First-principles data

- ordered Ta1.5Nb0.5O5 (Amm2), +1.5% [100] uniaxial strain: HSE calculated band gap 4.11 eV
- bismuth ferrite (BiFeO3) (R3c), spins antiparallel between neighbouring (0001) planes: GGA-PBE calculated band gap 0.90 eV
- Al3PAs2 (P3m1), under biaxial strain of +0.5% in the (11-20) plane: HSE06@PBE calculated band gap 2.02 eV
- ordered Na1.5Li1.5As (P3m1): HSE06@PBE calculated band gap 1.30 eV
- BaSrHfTiO6 (Cm), +2% uniaxial strain along [001], other dimensions held: GGA-PBE calculated band gap 2.39 eV
- indium iron oxide (InFeO3) (R-3c): r²SCAN calculated band gap 0.00 eV
- cadmium zinc tungsten oxide (CdZnW2O8) (P2), under biaxial strain of -3% in the (001) plane: GGA-PBEsol calculated band gap 2.78 eV
- ordered W0.5Mo0.5 (Imma), Imma symmetry before relaxation: revPBE calculated band gap 0.00 eV
- copper(I) vanadate (Cu3VO4) (I-42m), under an applied pressure of 2 GPa: GLLB-SC calculated band gap 1.59 eV; vs lab value: Cu3VO4 (I-42m): optical gap 1.17 eV (roughly, at an unstated temperature, by diffuse reflectance, on a powder)
- ordered ZnTe0.25Se0.75 (P-43m), under an applied pressure of 8 GPa: HSE06@PBE calculated band gap 2.21 eV
- strontium zirconium ruthenium oxide (Sr2ZrRuO6) (P4/mmm), relaxed from P4mm: r²SCAN calculated band gap 0.00 eV
- intermetallic CuMg (Pm-3m): PBEsol+SOC calculated band gap 0.00 eV
- yttrium tantalum niobium oxide (Y2TaNbO8) (C2), -1.5% [010] uniaxial strain: GGA-PBE calculated band gap 3.72 eV
- cesium gold indium bromide (Cs2AuInBr6) (Fm-3m), same cell size and shape as Cs2AgInBr6: PBE+D3 calculated band gap 0.00 eV
- titanium nitride fluoride (TiNF) (F-43m), same cell size and shape as HfNF: GW (G₀W₀@PBE) calculated band gap 2.33 eV
- titanium bismuth aluminum oxide (TiBiAl2O6) (R3): RPBE calculated band gap 0.00 eV